DFT-PBEsol gives orthorhombic ordered Ge₀.₅Sn₀.₅O₂(010) [No. 65] (t_film = 10.0 Å) a VBM depth below vacuum of 7.40 eV.
DFT-r2SCAN gives tetragonal Ga₂AlP₃(100) [No. 119] (t_film = 5.8 Å) a VBM depth below vacuum of 5.76 eV.
DFT-PBEsol gives wurtzite zinc telluride(101̄0) [No. 186] (t_film = 11.1 Å) a VBM depth below vacuum of 5.16 eV. Experimentally, ZnTe (cubic) has an ionisation energy of 5.76 eV (298 K, photoelectric threshold).
DFT-PBE gives a two-dimensional crystal of In₂GaSe₃ (remark: doubtful) a VBM depth below vacuum of 5.84 eV.
DFT (LDA) gives pyrite-type zinc diselenide(110) (t_film = 6.7 Å) a VBM depth below vacuum of 5.31 eV.
PBE+D3(BJ) gives the (111) facet of vacancy-ordered double perovskite cesium hexachloroplumbate(IV) [No. 225] (t_film = 12.5 Å) a VBM depth below vacuum of 7.00 eV.
DFT-PBE predicts that the (11-20) surface of Cd5S3Se2 [R3m] (4.2 Å film) has a VBM depth below vacuum of 5.89 eV.
PBE+D3(BJ) gives monoclinic ordered In₀.₂₅Ga₀.₂₅Al₀.₅P(010) [No. 8] (t_film = 9.9 Å) a VBM depth below vacuum of 5.50 eV.
PBE+D3(BJ) gives a two-dimensional crystal of trigonal SnSSe [No. 164] (1-layer-thick film) (remark: doubtful) a VBM depth below vacuum of 6.28 eV.
DFT (LDA) predicts that trigonal Ge₂SiC(112̄0) [No. 156] (t_film = 8.8 Å) has a VBM depth below vacuum of 4.50 eV.
DFT-HSE06 gives orthorhombic perovskite scandium aluminate(001) (t_film = 9.9 Å) a VBM depth below vacuum of 7.43 eV.
DFT-HSE06 predicts that a two-dimensional crystal of rhombohedral ordered ZrNCl₀.₅Br₀.₅ [No. 160] (1-layer-thick film) (remark: doubtful) has a VBM depth below vacuum of 7.29 eV.
PBEsol+D3(BJ) gives a two-dimensional crystal of orthorhombic GaTeCl [No. 58] (3-layer-thick film) a VBM depth below vacuum of 6.29 eV.
DFT-PBEsol gives orthorhombic ordered Si₀.₅Sn₀.₅(010) [No. 38] (H-terminated 16.9 Å slab) a VBM depth below vacuum of 4.43 eV.
PBE0@PBE predicts that layered α-lithium aluminum oxide(112̄0) (t_film = 7.0 Å) has a VBM depth below vacuum of 7.34 eV.
rev-vdW-DF2 predicts that tetragonal STO(100) (t_film = 11.0 Å) has a VBM depth below vacuum of 6.60 eV. In experiments on SrTiO3 (cubic perovskite, Pm-3m), the ionisation energy is 7.5 eV ((001) face, photoelectron spectroscopy).